Calculated properties

In experiments on Mn2As2O7 (C2/m), the volume is 12.57 Å³/atom (295 K, diffraction). thortveitite-type manganese(II) diarsenate was studied in DFT-LDA (remark: not the ground state), where its volume equals 12 Å3/atom.
InAlBP₃ (Imm2) was studied in r²SCAN, where its volume equals 19 Å3/atom.